Computed values

DD-RSH-CAM predicts that the B_N defect in β-Si3N4 (Wyckoff position 2c at (1/3, 2/3, 0.25)) has an emission bandwidth at room temperature for hole capture by a center of charge -1 of 0.68 eV.

r2SCAN with HSE06 band edges gives the V_Br defect in Li6NBr3 (Ibca) (8d: 0.25, 0.23, 0) an emission bandwidth at room temperature for hole capture by a center of charge 0 of 0.54 eV.

r2SCAN meta-GGA gives the (001) surface of Cu2MoO4 (Fddd) (ending in Cu over 2 O) a surface energy per unit area of 0.21 J m⁻².

DD-RSH-CAM gives the V_O defect in corundum-type In2O3 (R-3c) (remark: further charges may be stable) a (2+/+) double donor level above the valence band of 3.27 eV, a (2+/+) double donor level below the conduction band of 0.44 eV, a (+/0) donor level above the valence band of 3.36 eV and a (+/0) donor level below the conduction band of 0.34 eV.

DD-RSH-CAM gives the Li_Mg defect in geikielite (MgTiO3) (R-3) a (+/0) donor level above the valence band of 1.63 eV, a (+/0) donor level below the conduction band of 5.15 eV, a (0/-) acceptor level above the valence band of 1.95 eV and a (0/-) acceptor level below the conduction band of 4.82 eV.

HSE06 hybrid DFT gives interstitial Ba in BaZnO2 (P3121) (remark: further charges may be stable) a (2+/+) double donor level above the valence band of 3.83 eV, a (2+/+) double donor level below the conduction band of 0.11 eV, a (+/0) donor level above the valence band of 3.91 eV and a (+/0) donor level below the conduction band of 0.03 eV.

HSE06 hybrid DFT predicts that Ba3Sc2O6(001) (I4/mmm) (terminated by O over Ba, from the bulk band edges) has an E_vac − E_VBM of 4.74 eV.

r2SCAN with HSE06 band edges predicts that the Co_Mg defect in Cu2MgSiSe3S (Cm) has a ZPL position for hole capture by a center of charge -1 of 1.52 eV, a reorganisation energy λ for hole capture by a centre of charge -1 of 0.18 eV, a mean phonon energy E_ph for capture of a hole by the -1 charge state of 31 meV, a lower bound to the Huang-Rhys S factor for hole capture at a centre in charge state -1 of 5.8, a classical energy barrier for hole capture by multiphonon emission at charge -1 of 2.50 eV and a luminescence band maximum for radiative capture of a hole by the defect with charge -1 of 1.34 eV.

PBE0 gives the N_O–Be_Ga complex in beta-Ga2O3 (C2/m) (remark: Be_Ga–N_O(+2) has rearranged away from the named sites; the host may rearrange around Be_Ga–N_O(+2); Be_Ga–N_O(+1) is lower with its parts further apart) a (2+/+) double donor level above the valence band of 2.00 eV.

r2SCAN meta-GGA gives Ag3Cu3P2S8(01-1) (P1) (terminated by AgS over AgS and Cu, from the bulk band edges) an electron affinity of 3.62 eV.

r2SCAN with HSE06 band edges predicts that the Br_S defect in PtS (P42/m) (at the chemical potential limit most favorable to the defect) has a formation energy in the +1 charge state with the Fermi level at the valence band maximum of 1.10 eV and a formation energy in the 0 charge state with the Fermi level at the valence band maximum of 2.31 eV.

r2SCAN meta-GGA gives TaMnRuRh(100) (F-43m) (terminated by RuRh over TaMn) a work function Φ of 4.20 eV.

HSE06 hybrid DFT gives the V_Zn defect in Zn4P6N12S (I-43m) a (-/2-) double acceptor level above the valence band of 1.49 eV and a (-/2-) double acceptor level below the conduction band of 4.34 eV.

HSE06 hybrid DFT predicts that Ba3S4I2(001) (C2/c) (terminated by a half-occupied layer of S over I, S, 3 Ba, S, I and 2 S, from the bulk band edges) has an electron affinity of 3.13 eV.

r2SCAN meta-GGA predicts that interstitial sulfur (S_i) diffusion in rhombohedral LaAlO3 (R-3c) (2- charge state) has a migration barrier for 3D diffusion of 2.24 eV.

r2SCAN with HSE06 band edges predicts that the O_i defect in BaMg3(CO3)4 (R32) (remark: further charges may be stable) has a zero-phonon line (ZPL) for electron capture at q = -1 of 3.76 eV, a relaxation energy for electron capture in charge state -1 of 1.90 eV, a mean phonon energy ħω for electron capture at q = -1 of 98 meV, a classical ΔE_b for nonradiative electron capture at charge -1 of 0.46 eV, an emission maximum assuming radiative electron capture by a center of charge -1 of 1.86 eV and an emission FWHM at room temperature for electron capture in charge state -1 of 1.04 eV.

r2SCAN+rVV10 with HSE06 band edges predicts that interstitial S in β-GeS2 (P21/c) has an emission FWHM at room temperature for electron capture in charge state +1 of 0.39 eV.

HSE06 hybrid DFT predicts that Na on Cd's site next to P on Te's site in zinc-blende CdTe (F-43m) has a total spin moment for q = -1 of 1 Bohr magnetons and a total spin moment for q = -2 of 0 Bohr magnetons.

r2SCAN meta-GGA predicts that monoclinic CuNb2O6 (P21/c) has an average volume per atom of 11.4 A^3/atom. Measurements on it find a volume of 11.35 Å³/atom (diffraction).

r2SCAN with HSE06 band edges gives N on P's site in SrCa4P8 (C2/m) (site 8j at 0.22 0.35 0.73, in the growth that favours it most) a formation energy for E_F in the middle of the band gap of 1.19 eV.

r2SCAN+rVV10 predicts that the (0001) surface of Ca5Sb3 (P63/mcm) (ending in 2 Ca over Ca3Sb3) has a work function Φ of 2.82 eV.

r2SCAN meta-GGA predicts that the V_Ga–Cd_Ga complex in GaN (remark: Cd_Ga–v_Ga(+2) can rearrange into a lower defect; the host may rearrange around Cd_Ga–v_Ga(+2); Cd_Ga–v_Ga can rearrange into a lower defect) has a binding energy for Cd_Ga^• + V_Ga^• -> (Cd_Ga-V_Ga)^•• (positive means attraction) of 1.12 eV.

r2SCAN meta-GGA gives Cs2SrV4O12(100) (P4/mmm) (terminated by a half-occupied layer of CsSr over 4 O) an isotropic surface stress f (tensile positive) of -0.9 N/m.

r2SCAN meta-GGA gives AgCuGa2Se4(102) (I-4) (terminated by Se over AgCuGa2Se2, from the bulk band edges) an E_vac − E_VBM of 5.25 eV.

r2SCAN+U predicts that double perovskite Ca2MnWO6(010) (terminated by O over O, from the bulk band edges) has an electron affinity of 3.24 eV.

r2SCAN meta-GGA predicts that NaCu(SO4)F(100) (C2/c) (terminated by O over O and NaCuSF) has a surface energy per unit area of 0.19 J m⁻².

r2SCAN meta-GGA predicts that Y2(CN2)3(100) (C2/m) (terminated by N over C) has a surface energy per unit area of 0.47 J m⁻².

r2SCAN+rVV10 with HSE06 band edges gives the As_P defect in orthorhombic black P (at the chemical potential limit most favorable to the defect) a formation energy for E_F in the middle of the band gap of 0.10 eV.

r2SCAN meta-GGA predicts that the (11-21) surface of Gd2Zn6Ge3 (P-62m) (ending in 4 Zn over Zn) has a work function Φ of 3.92 eV.

DD-RSH-CAM predicts that the O_i defect in alpha-Bi2O2(SeO3) (remark: further charges may be stable) has a (0/2-) transition level above the valence band of 3.35 eV and a (0/2-) transition level below the conduction band of 1.53 eV.

HSE06 hybrid DFT gives C10H18Cu2N4O10(01-1) (P-1) (terminated by H (out of H2O2) over O (out of NHO), H, a half-occupied layer of H, H, N, NH (out of NHO), Cu, HO2 (out of H2O2) and H, from the bulk band edges) an E_vac − E_VBM of 6.21 eV.

HSE06 hybrid DFT gives a disordered solid solution of Sc0.25In0.75NbO4 (P2/c) a separation between the VBM and the conduction-band edge close to wave vector (0.44, 0, 0.47) of 5.28 eV and a separation between the VBM and the conduction-band edge close to wave vector (0.49, 0.5, 0.25) of 5.39 eV.